Task: estimate the PBE result for Sr4Cu13 (R-3m).
Answer: formation energy -0.01 eV/atom

Q: What does r²SCAN+rVV10 give for the (010) surface plane of BaTh4IrPt4 intermetallic (Cmcm, orthorhombic)?
A: The surface energy is 0.36 J/m2.

Q: What does Quantum ESPRESSO (PBE, equivalent core) give for the F–Si–O–Si(O)(O)–F dimer structure under +1% strain?
A: The O 1s shift is 0.12 eV and the Si 2p shift of the right atom is 4.25 eV.

Task: estimate the r²SCAN+rVV10 result for Cu3VO4 (copper(I) orthovanadate) (I-42m, tetragonal).
Answer: net magnetic moment 0.00 μB/atom

Task: estimate the r2SCAN result for actinium rhodium nitride (AcRhN) (P4/mmm, tetragonal).
Answer: calculated band gap 0.00 eV

Q: What does r2SCAN give for cesium copper chloride (CsCu2Cl3) (Cmcm, orthorhombic)?
A: The net magnetic moment is 0.00 μB/atom.

Task: estimate the PBEsol result for MgCu2Ag intermetallic (Pmmn, orthorhombic).
Answer: density 7.56 g/cm³ and states at Fermi level 0.28 per eV per atom

Task: estimate the r2SCAN result for Heusler LuCu2In (Fm-3m, cubic).
Answer: formation energy -0.35 eV/atom

Q: What does r2SCAN give for RbKBi2O6 (R3) (gap: HSE06, wavelength: 589, thickness: 500)?
A: The calculated Kane energy of the transition across the least direct gap is 0.03 eV.

Task: estimate the DFT code (PBEsol) result for HfO2: monoclinic HfO2 with 2 N added and 1 O removed, in charge state −2, structure 996330.
Answer: energy from the start 1.12 eV

Task: estimate the PET-MAD, on structures that it relaxed and DFT didn't result for the (11-21) surface plane of YRhIn intermetallic (P-62m, hexagonal) (remark: on the YRh side of (11−21), nearest to Rh).
Answer: barrier to splitting gaseous N2 by a learned potential, which relaxed the structures 0.64 eV, barrier to splitting adsorbed N2 by a learned potential, which relaxed the structures 1.12 eV, transition-state energy for splitting N2 by a learned potential, which relaxed the structures 0.64 eV and energy of N2's fragments side by side by a learned potential, which relaxed the structures -0.15 eV

Task: estimate the r²SCAN+rVV10 result for magnesium platinum silicide (Mg2PtSi) (P63/mmc, hexagonal).
Answer: calculated band gap 0.00 eV

Q: What does r2SCAN give for Pa2NiGa4Sb2 (I4/mmm)?
A: The density is 8.92 g/cm³, the energy above competing phases is 60 meV/atom, the cohesive energy is 4.21 eV/atom and the states at Fermi level is 0.66 per eV per atom.

Q: What does PBEsol ΔSCF, scaled to measurement give for Ca2SiO4 (calcium orthosilicate) (Fddd, orthorhombic)?
A: The estimated energy of Ce³⁺'s lowest 4f-5d absorption is 3.52 eV.

Q: What does an estimate of Ce³⁺'s light (PBEsol ΔSCF and a learned potential's force constants) give for strontium aluminum selenide (SrAl2Se4) (Cccm, orthorhombic)?
A: The estimated Stokes shift of Ce³⁺ is 0.16 eV and the estimated width of each of Ce³⁺'s two emission bands at 300 K is 155 meV.

Task: estimate the r2SCAN result for calcium bismuth sulfide (Ca26BiS27) (I4/mmm, tetragonal).
Answer: density 2.79 g/cm³, energy above competing phases 30 meV/atom and cohesive energy 4.88 eV/atom